Calculated properties

As8 S1 Se3 (space group #156) by PBE+D3(BJ) → ΔH_f -0.04 eV atom⁻¹
Se1 Te3 Ti1 W1 (space group #156) by GGA-PBE (remark: doubtful: it includes the strain energy of another functional's geometry) → ΔH_f -0.44 eV atom⁻¹
Cr2AlGaO6 (space group R3) by r²SCAN (remark: not the ground state; doubtful: it includes the strain energy of another functional's geometry) → ΔH_f -2.55 eV atom⁻¹
L12 Pt3Ga (space group #221) by PET-OMAD-S (machine-learned potential) → ΔH_f -0.45 eV atom⁻¹; vs experimental value: formation enthalpy = -165 kJ/mol, or -0.428 eV/atom (powder, direct synthesis calorimetry at 1373 K)
In1 N2 Sc1 (space group #123) by PET-MAD-S 1.6 (machine-learned potential) → ΔH_f -1.05 eV atom⁻¹
chalcopyrite ZnSnSb2 by GGA-PBE → ΔH_f -0.06 eV atom⁻¹
Lu1 O8 Si2 Ta1 (space group #119) by GGA-PBEsol (remark: doubtful: it includes the strain energy of another functional's geometry) → ΔH_f -3.06 eV atom⁻¹
C5 Si4 Ti1 (space group #160) by GGA-PBEsol → ΔH_f -0.19 eV atom⁻¹
Ca1 O6 Sn1 Zr2 (space group #123) by GGA-PBE (remark: doubtful: it includes the strain energy of another functional's geometry) → ΔH_f -2.72 eV atom⁻¹
B7 Cr2 Y5 (space group #65) by GGA-PBE → ΔH_f -0.01 eV atom⁻¹
MnFe6Pt (space group P4/mmm) by GGA-PBE → ΔH_f -0.02 eV atom⁻¹
Ge3 N8 Sn3 (space group #9) by SevenNet-0 (machine-learned potential) → ΔH_f 0.09 eV atom⁻¹